First-principles data

We ran RPBE on the (10-10) surface of AlIn2Ga3As6 (P31m) (12.3 Å film) and found that its ionisation energy is 4.76 eV.
We ran GGA-PBE on Al3InO6 (Cm) and found that its unit-cell parameter a is 12.40 Å, its unit cell dimension b is 3.070 Å, its lattice parameter c is 5.865 Å, its density is 4.450 g/cm3, its mean distance to the closest neighbouring atom is 1.834 Å and its Al–neighbour distance averaged over the 4 closest atoms is 1.846 Å.
When CrB-type VB (Cmcm) is calculated with GGA-PBE, the DOS near EF (about ±0.2 eV) is 0.308 states/eV per atom and the Fermi-surface average of vF is 3.860 10⁵ m/s.
We ran GGA-PBE on AlIn5P6 (P31m) and found that its V/N is 25.4 Å3/atom.
When rock-salt lead selenide(110) (4.3 Å film) is calculated with GGA-PBEsol, the surface energy per unit area is 0.27 J/m^2.
When monoclinic hafnium oxide(001) (P21/c) (10.5 Å film) is calculated with GGA-PBE, the conduction band minimum below the vacuum level is 2.89 eV. Experimentally, HfO2 (phase not stated) has an electron affinity of 2.5 eV.
When the (11-20) surface of SrPtAs (P63/mmc) (4.3 Å film) is calculated with PW91 (remark: doubtful: it includes the strain energy of another functional's geometry), the surface energy per unit area is 0.75 J/m^2.
When CrHfN3Nb(11-20) (P3m1) (4.8 Å film) is calculated with r2SCAN meta-GGA (remark: doubtful), the DOS near EF (about ±0.2 eV) is 0.557 states/eV per atom.
We ran GGA-PBE on TaNbN2 (Imm2) (remark: doubtful: it includes the strain energy of another functional's geometry) and found that its formation energy is -1.20 eV/atom.
We ran PBE+D3(BJ) on HfTe3 (hafnium tritelluride) (P21/m) and found that its mean spacing of neighbouring layers is 9.876 Å.
We ran optB88-vdW on a neutral vacant W site (Va_W) in WP (tungsten phosphide) (P-6m2) (36-atom cell, W-rich) (remark: doubtful: it includes the strain energy of another functional's geometry) and found that its ΔEf is 0.43 eV.
When C40 niobium disilicide(0001) (P6422) (6.6 Å film) is calculated with GGA-PBE, the mean distance to the closest neighbouring atom is 2.591 Å, the distance between the top and bottom atomic planes of the slab is 4.475 Å and the shortest interatomic distance is 2.567 Å.
When Ca2IN(11-20) (R-3m) (7.5 Å film) is calculated with r2SCAN meta-GGA (remark: doubtful: it includes the strain energy of another functional's geometry), the surface energy per unit area is 0.63 J/m^2.
When the (10-10) surface of W2Ta (P-3m1) (15.8 Å film) is calculated with r2SCAN meta-GGA, the E_vac − EF is 4.22 eV.
We ran DFT-LDA on a (11-20)-oriented surface of Al2O3 (alumina) (R-3) (7.2 Å film) (remark: doubtful: it includes the strain energy of another functional's geometry) and found that its surface energy per unit area is 2.31 J/m^2. In experiments on Al2O3 (phase not stated), the mean surface energy is 0.905 J/m² (polycrystal).
When Li4Co3OF8 (Cm) is calculated with r²SCAN+rVV10, the highest spin magnetic moment among all atomic sites is 2.622 μB.
When a (111) surface slab of Au (gold) (about 12 Å thick, with Ag for the outermost Au) is calculated with GGA-PBEsol, the mean distance to the closest neighbouring atom is 2.872 Å, the out-of-plane distance between the outermost atoms is 9.386 Å and the dNN between a substituted site and the rest of the film is 2.864 Å.
When the (010) surface of TaNb3O8 (Cmmm) (3.5 Å film) is calculated with RPBE, the DOS near EF (about ±0.2 eV) is 0.574 states/eV per atom.
We ran GGA-PBEsol on a neutral C-on-Al antisite (C_Al) in T2-Al2C2Mg (P-3m1) (30-atom cell) (remark: doubtful: the moment doesn't fit the electron count, so bands are partly filled on this k-mesh) and found that its total spin moment per cell is 0.876 μB and its highest spin magnetic moment among all atomic sites is 0.161 μB.
When InN4Sc2Y (I-4m2) is calculated with PET-MAD-S 1.6 (machine-learned potential), the G_VRH is 124.5 GPa, the aggregate Young's modulus Y (VRH) is 304.7 GPa, the elastic stiffness coefficient c11 is 330.4 GPa, the elastic stiffness coefficient c12 is 102.0 GPa, the elastic stiffness coefficient c13 is 114.2 GPa and the elastic stiffness coefficient c33 is 329.8 GPa.
We ran PBE+D3(BJ) on a neutral Sb-on-In antisite in InGaAlSb3 (Imm2) (under +2% of biaxial strain in the (100) plane ({100} on the underlying tetragonal axes), 30-atom cell, from the pure elements) (remark: doubtful: it includes the strain energy of another functional's geometry) and found that its ΔEf is 1.48 eV.
When cubic lithium sulfide is calculated with PBE+D3(BJ), the V/N is 14.8 Å3/atom. In experiments on it, the volume is 15.62 Å³/atom (diffraction).
We ran GGA-PBEsol on Ni2Ge (dinickel germanide) (P63/mmc) and found that its unit-cell parameter a is 3.975 Å and its lattice parameter c is 5.012 Å. Measurements on it find a = 3.934, c = 5.056 Å (B8_1).
We ran rSCAN on B substituting for C (B_C) in cubic dititanium carbide (25% B) and found that its DOS near EF (about ±0.4 eV) is 0.569 states/eV per atom.